Calculated properties

Compound  Symmetry  System  Functional  Remark  Result  measured
Mo₂Ti  Fd3̄m  -  HSEsol  -  calculated energy band gap 0.00 eV  -
Al₅PdY  P4/mmm  -  MACE-MPA-0 (machine-learned potential)  -  bulk modulus B 91 GPa  -
Zn₃MgSe₄  R3m  -  r2SCAN+D3(BJ)  -  cell volume per atom 23.2 Å³/atom  -
PtBaN  P4₂/mmc  -  DFT-PBEsol  -  bulk modulus B 104 GPa  -
Ru₂NbGe  Fm3̄m  fixed HfRu₂Ge cell  r2SCAN+SOC  -  calculated energy band gap 0.00 eV  -
LiScC  F-43m  -  PBE0  -  calculated energy band gap 2.37 eV  -
ZrSc₄Ag  P4/mmm  -  HSE12s  -  calculated energy band gap 0.00 eV  -
Al₂BP₂As  P3m1  -  PET-MAD-S 1.6+D3(BJ) (machine-learned potential)  -  bulk modulus B 95 GPa  -
kotulskite (PdTe)  -  -  r2SCAN+SOC  -  DOS within ~0.2 eV of E_F 0.532 states/eV per atom; Fermi velocity averaged over the Fermi surface 5.318 10⁵ m/s  -
AlBNAs  Amm2  -  rev-vdW-DF2  -  bulk modulus B 89 GPa  -
AuTiSi₂  P4/mmm  -  DFT-PBEsol  -  DOS within ~0.2 eV of E_F 0.564 states/eV per atom; Fermi velocity averaged over the Fermi surface 3.922 10⁵ m/s; direction-averaged ω_p 5.015 eV; free-carrier plasma energy in the ab plane 4.730 eV; c-axis unscreened plasma energy 5.540 eV; ⟨ρλ⟩ (orientational average) 11.83 10⁻¹⁶ Ω m²  -
KCu2BiCl6  R-3  -  DFT-HSE06  -  calculated energy band gap 3.46 eV  -
tetragonal HgCu₂I₄  -  -3% [001] uniaxial strain  DFT-HSE06  -  length of lattice vector a 6.240 Å; c-axis lattice parameter 12.24 Å; density 5.822 g/cm3; mean nearest-neighbour distance 2.671 Å; shortest I–X distance (X in the first shell) 2.645 Å; longest I–neighbour distance in the first coordination sphere 2.826 Å  unstrained HgCu2I4 (I-42m): density 6.009 g/cm³; unstrained HgCu2I4 (β, I-42m): a = 6.08, c = 12.218 Å
Ca₃GeO  Imma  -  MACE-MPA-0+D3(BJ) (machine-learned potential)  -  cell volume per atom 20.9 Å³/atom  Ca3GeO (Pm-3m): volume 21.14 Å³/atom (diffraction)
Cu₂SrSiS₄  I4̄2m  (001)-plane biaxial strain: +3.6%, cell clamped out of plane  DFT-PBEsol  -  calculated smallest valence-to-conduction band gap at the same k-point 1.276 eV  unstrained Cu2SrSiS4 (P31): smallest direct gap 3.4 eV (powder, diffuse reflectance)
ScCsSe₂  R3̄m  -  DFT-PBEsol  without LO-TO splitting  highest Γ-point phonon frequency 267 1/cm  -